{"compound": "SrAu3Sn", "space_group": "P4/nmm", "method": "SevenNet-0 (machine-learned potential)", "heat of formation [eV per atom]": -0.52}
{"compound": "HfMnAu6", "space_group": "C2/m", "system": "+1.2% uniaxial strain along [010]", "method": "HISS", "mean atomic volume [Å3/atom]": 17.7}
{"compound": "Sc3Rh2Ag3", "space_group": "P-62m", "method": "SevenNet-l3i5 (machine-learned potential)", "second-order elastic constant C44 [GPa]": 19.02, "Poisson's ratio (Voigt–Reuss–Hill average)": 0.381, "longitudinal sound speed in the polycrystalline material [km/s]": 4.284, "shear sound speed (polycrystalline) [km/s]": 1.878, "elastic Debye temperature θ_D [K]": 237.0}
{"compound": "KNa4Br5", "space_group": "Immm", "method": "LAK", "remark": "doubtful: it includes the strain energy of another functional's geometry", "heat of formation [eV per atom]": -1.96}
{"compound": "Mn2SiGe", "space_group": "P2_1", "method": "AM05", "magnetic moment [μ_B/atom]": 0.85, "observed": "MnSi0.5Ge0.5 (alloy, B20 cubic chiral, P213): saturation moment per atom = 0.5 μB (high-field magnetization)"}
{"compound": "TaNb5C3Se6", "space_group": "Cm", "method": "r²SCAN+D3(BJ)", "lattice parameter a [angstrom]": 5.753, "unit-cell parameter b [angstrom]": 9.966, "cell length c [angstrom]": 9.255, "density [g/cm3]": 7.392, "nearest-neighbor distance averaged over all atoms [angstrom]": 2.383, "angle between the a and c axes of the conventional cell [°]": 102.0}
{"compound": "Mn2AlSi", "space_group": "I4/mmm", "system": "AFM, alternating (100) planes", "method": "PBEsol", "magnetic moment [μ_B/atom]": 0.00}
{"compound": "Cs3TlF6", "space_group": "I4/mmm", "method": "HSE06", "calculated bandgap [eV]": 5.06}
{"compound": "CaSnSb2O8", "space_group": "C2/m", "method": "r2SCAN", "shear sound speed (polycrystalline) [km/s]": 3.800, "elastic Debye temperature θ_D [K]": 544.2}
{"compound": "C20H12Br2N4O4", "space_group": "Cc", "method": "LDA", "remark": "doubtful: it includes the strain energy of another functional's geometry", "heat of formation [eV per atom]": -0.20}
{"compound": "CrFe5Al4", "space_group": "P4/mmm", "system": "[001] axis strained uniaxially by +1.5%", "method": "PBEsol+DMFT", "largest screened d-shell local moment in the paramagnetic phase [μ_B]": 0.593, "max. instantaneous d moment [μ_B]": 2.007, "mass enhancement factor": 1.655}
{"compound": "Hf6Zn4InPb", "space_group": "I4/mmm", "system": "(001) plane strained biaxially by +3%, remaining dimensions unchanged", "method": "HSE06", "calculated bandgap [eV]": 0.00}